Computed values

AgPbSi (space group P6_3/mmc, #194)
functional: PET-MAD-S 1.6 (machine-learned potential)
lowest zone-center optical phonon frequency (negative if imaginary): -30.19 cm^-1

Cs2AgAuCl6 (space group Fm-3m, #225)
functional: LAK
density of states within about 0.2 eV of the Fermi energy: 0.233 states/eV per atom

Cu (space group Fm-3m)
functional: r²SCAN
average volume per atom: 11.5 Å3/atom
lab value: volume = 11.79 Å³/atom (293 K, diffraction)

ordered GaTe0.5Se0.5 (space group P3m1, #156), -1.6% biaxial strain parallel to (0001)
functional: vdW-DF-cx
theoretical minimum direct energy gap: 0.750 eV
lab value: GaTe0.5Se0.5 (alloy, monoclinic, C2/m): band gap = 1.8 eV (nanostructure, photoluminescence)

ordered Ga0.375Al0.625N (space group Pm, #6)
functional: GGA-PBEsol
formation energy: -1.14 eV atom⁻¹

ordered Mg0.75Zn0.25O (space group R-3m, #166)
functional: PET-MAD-S 1.6 (machine-learned potential)
average volume per atom: 9.4 Å3/atom

In2GeSiO7 (space group Cm, #8), -1% biaxial strain parallel to (010)
functional: SevenNet-l3i5 (machine-learned potential)
strain energy: 1.437 meV per atom
direction-averaged in-plane stress σ_ip (positive for tension): -1.764 GPa

3R-tungsten disulfide (space group R3m, #160), +2% biaxial strain parallel to (10-10)
functional: PBE+D3(BJ)
average volume per atom: 18.0 Å3/atom
lab value: unstrained WS2 (R3m): volume = 17.74 Å³/atom (diffraction)

ZrSnS4 (space group P2/m, #10)
functional: PBE+D3(BJ)
average volume per atom: 22.3 Å3/atom

GaAlAsSb (space group P3m1, #156), +2% biaxial strain parallel to (0001)
functional: HSE06@PBE
theoretical bandgap energy: 0.67 eV

BiSbN2Cl2 (space group Cmmm, #65)
functional: GGA-PBE
mass per unit volume: 5.832 g/cm3
mean nearest-neighbor separation: 2.365 Å
cell length a: 7.306 Å
unit-cell parameter b: 10.24 Å
unit cell dimension c: 3.272 Å
average nearest-neighbor distance at the 4-coordinate Sb site: 2.109 Å

silicon (space group C2/m, #12), uniaxial strain ∥ [100]: +3.6%
functional: GGA-PBEsol
strain energy: 9.654 meV per atom
uniaxial stress (+ tensile, − compressive): 4.230 GPa

CoNiAl2 (space group Pmc21)
functional: GGA-PBEsol
density of states within about 0.2 eV of the Fermi energy: 0.648 states/eV per atom

cobalt monogermanide (space group R-3m, #166)
functional: GGA-PBEsol
average volume per atom: 12.3 Å3/atom

SnPtS2Se2, freestanding sheet
functional: rSCAN
theoretical minimum direct energy gap: 1.725 eV

La2ScAlO6 (space group R-3)
functional: LDA
theoretical bandgap energy: 4.41 eV

Sc2AlGaN4 (space group P-1), P-1 order with 60% unlike pairs
functional: PET-OMat-S (machine-learned potential)
average volume per atom: 10.4 Å3/atom

beta-quartz silica, +1.5% biaxial strain parallel to (10-10)
functional: MACE-MPA-0 (machine-learned potential)
strain energy: 4.210 meV per atom
direction-averaged in-plane stress σ_ip (positive for tension): 3.207 GPa

AgAu2Pt (space group F-43m, #216)
functional: GGA-PBEsol
theoretical bandgap energy: 0.00 eV

PdAuSn8 (space group C222, #21)
functional: revPBE
average volume per atom: 26.5 Å3/atom

Li16Ta2N8O (space group R-3, #148), +0.75% biaxial strain parallel to (0001)
functional: MACE-MPA-0 (machine-learned potential)
strain energy: 0.568 meV per atom
direction-averaged in-plane stress σ_ip (positive for tension): 1.194 GPa

NaBe2Ge2 (space group P4/nmm, #129)
functional: SCAN
remark: doubtful: it includes the strain energy of another functional's geometry
formation energy: 0.02 eV atom⁻¹

Cd4S2SeTe (space group Pm, #6), under an applied pressure of 1 GPa
functional: HSE06@PBE
theoretical bandgap energy: 1.09 eV

tetragonal lanthanum dicarbide
functional: MACE-MPA-0 (machine-learned potential)
remark: without LO-TO splitting
highest phonon wavenumber at q = 0 (without LO–TO splitting): 1670 cm^-1

VPt2Si3 (space group Pmc2_1, #26), -2.4% biaxial strain parallel to (001)
functional: GGA-PBEsol
average volume per atom: 13.7 Å3/atom

TiNbO4 (space group I4_1/a, #88)
functional: GGA-PBEsol
theoretical bandgap energy: 0.00 eV

Hf4C3N (space group R-3m, #166)
functional: GGA-PBEsol
average volume per atom: 12.1 Å3/atom

TlBPAs (space group R3m, #160)
functional: GGA-PBEsol
formation energy: 0.35 eV atom⁻¹

TiTaNb2Ru4 (space group Amm2, #38)
functional: MACE-MPA-0 (machine-learned potential)
lowest zone-center optical phonon frequency (negative if imaginary): 84.71 cm^-1

TaSi5C6 (space group P3m1, #156)
functional: PET-OMat-S (machine-learned potential)
average volume per atom: 11.1 Å3/atom

Zn5C2Te (space group P-62m, #189), -3% biaxial strain parallel to (0001)
functional: PBE+D3
average volume per atom: 15.6 Å3/atom

ordered CuTe0.5Se0.5 (space group P-6m2, #187)
functional: GGA-PBE
average volume per atom: 19.0 Å3/atom